Simulation summary

ordered MoSe0.25Te1.75 (No. 156), -0.5% uniaxial strain along [1-100]
functional: HSE06@PBE
theoretical band gap: 0.9 eV

ordered MgSn0.5Ge0.5O3 (No. 146)
functional: GGA-PBE
energy of formation: -2.1 eV/atom

WMoO6 (Pm)
functional: GGA-PBE
theoretical band gap: 1.3 eV

Ge2Si (No. 12), +0.5% biaxial strain in the (001) plane
functional: B3PW91
theoretical smallest direct gap: 2.007 eV

ordered Sn0.5Ge0.5S (No. 166)
functional: HSE
remark: doubtful: the step to a band edge, which was taken from another method's bands, may not hold here
theoretical band gap: 0.0 eV

SbPO5 (No. 15), +3.6% shear strain between [010] and [100]
functional: DFT-LDA
mean electron mass: 0.67 m_e

InB2N3 (No. 156), -1.2% uniaxial strain along [0001]
functional: GGA-PBEsol
remark: doubtful: the gap is so narrow that the bands may be crossed or inverted
theoretical band gap: 0.0 eV

HfVCN (R3m)
functional: r²SCAN
density of states within about 0.2 eV of the Fermi level: 0.442 states/eV per atom
mean Fermi velocity: 4.067 10⁵ m/s

alpha′-NaV2O5, started as Pmn21
functional: r²SCAN+rVV10
remark: doubtful: it includes the strain energy of another functional's geometry
energy of formation: -2.6 eV/atom

ordered GeS0.5Se0.5, two-dimensional structure, +2.4% biaxial strain in its plane
functional: GGA-PBEsol
electron affinity: 3.5 eV

ordered AgTa0.5Nb0.5O3 (No. 146), -2% biaxial strain in the (0001) plane
functional: GGA-PBEsol
strain normal to the (0001) plane: 2.301 %

Na5H7Se4O18 (No. 2), -1.2% biaxial strain in the (010) plane
functional: r²SCAN
volume: 11 Å³/atom
experimental value: unstrained Na5H7Se4O18 (P-1): volume = 11.94 Å³/atom (diffraction)

SnGeSi4 (No. 21)
functional: GFN1-xTB (tight binding)
longitudinal speed of sound in a polycrystal: 5.974 km/s
transverse speed of sound in a polycrystal: 3.184 km/s
elastic Debye temperature: 368.3 K

Ni2Ge (No. 194)
functional: r²SCAN
remark: doubtful: it includes the strain energy of another functional's geometry
energy of formation: -0.2 eV/atom
experimental value: Ni2Ge (Pnma): formation enthalpy = -26.3 kcal/mol (298 K)

ordered Ge0.25Si0.75 (No. 42)
functional: SevenNet-l3i5 (machine-learned potential)
remark: without LO-TO splitting
top optical phonon: 430 cm-1
experimental value: Ge0.25Si0.75 (diamond-type random alloy, Fd-3m): highest zone-centre phonon = 502 cm⁻¹ (film, 300 K, Raman scattering)

β-pyrochlore CsOs2O6
functional: GGA-PBEsol
volume: 15 Å³/atom

GeSb2Te4, sheet, +4% uniaxial strain along a shortest lattice vector
functional: DFT-LDA
remark: doubtful
ionization energy: 4.9 eV

ordered Bi2Se0.75Te0.25 (No. 156)
functional: PET-MAD-S 1.6 (machine-learned potential)
remark: doubtful: it includes the strain energy of another functional's geometry
energy of formation: -0.2 eV/atom

LiF (Fm-3m)
functional: GGA-PBE
remark: without LO-TO splitting
top optical phonon: 270 cm-1
experimental value: highest zone-centre phonon = 305.2 cm⁻¹

AlGa2N3 (No. 9), -1% uniaxial strain along [100]
functional: TASK
theoretical smallest direct gap: 3.769 eV
experimental value: AlGa2N3 (alloy, P63mc): band gap = 4.09 eV (film, photoluminescence peak)

Co3ZnF8 (No. 10), +1.5% uniaxial strain along [010]
functional: GGA-PBE
largest spin moment on one atom: 2.706 μB
energy relative to the unstrained cell: 0.909 meV/atom
uniaxial stress, positive in tension: 1.736 GPa

Co2FeMg (No. 123)
functional: GGA-PBE
density of states within about 0.2 eV of the Fermi level: 0.876 states/eV per atom
mean Fermi velocity: 2.266 10⁵ m/s
spin polarisation near the Fermi level: -39.91 %
largest spin moment on one atom: 2.623 μB

ordered Cs0.5Rb0.5I4 (No. 7)
functional: PET-MAD-S 1.6 (machine-learned potential)
remark: without LO-TO splitting
top optical phonon: 163 cm-1

ordered Mg0.25Zn0.75O (No. 156)
functional: GGA-PBEsol
lattice constant a: 3.251 Å
lattice constant c: 10.37 Å
density: 4.978 g/cm³
mean distance to the nearest neighbour: 1.973 Å